Task: estimate the r²SCAN result for orthorhombic molybdenum boron carbide (space group No. 63).
Answer: mean atomic volume 10.3 Å³ per atom

Task: estimate the r²SCAN result for Fe4Ga4B (space group P4/mcc).
Answer: mean atomic volume 13.8 Å³ per atom

Task: estimate the r2SCAN+rVV10 result for rhombohedral Cs2Ni9In7Sb4 (space group No. 166).
Answer: mean atomic volume 21.1 Å³ per atom

Task: estimate the r²SCAN result for orthorhombic ScCuSi (space group No. 62).
Answer: mean atomic volume 15.5 Å³ per atom

Task: estimate the r²SCAN result for triclinic zinc metavanadate (space group No. 2).
Answer: mean atomic volume 11.1 Å³ per atom
When ZnV2O6 (C2) is measured, the volume is 11.07 Å³/atom (diffraction).

Q: What does r2SCAN+rVV10 give for orthorhombic Nd2Se2S (space group No. 62)?
A: The mean atomic volume is 25.8 Å³ per atom.

Task: estimate the r2SCAN+rVV10 result for tetragonal Rb2MnSnSe2S2 (space group No. 113).
Answer: mean atomic volume 27.8 Å³ per atom

Task: estimate the r²SCAN result for orthorhombic In2VO4(AsO4) (space group No. 51).
Answer: mean atomic volume 13.3 Å³ per atom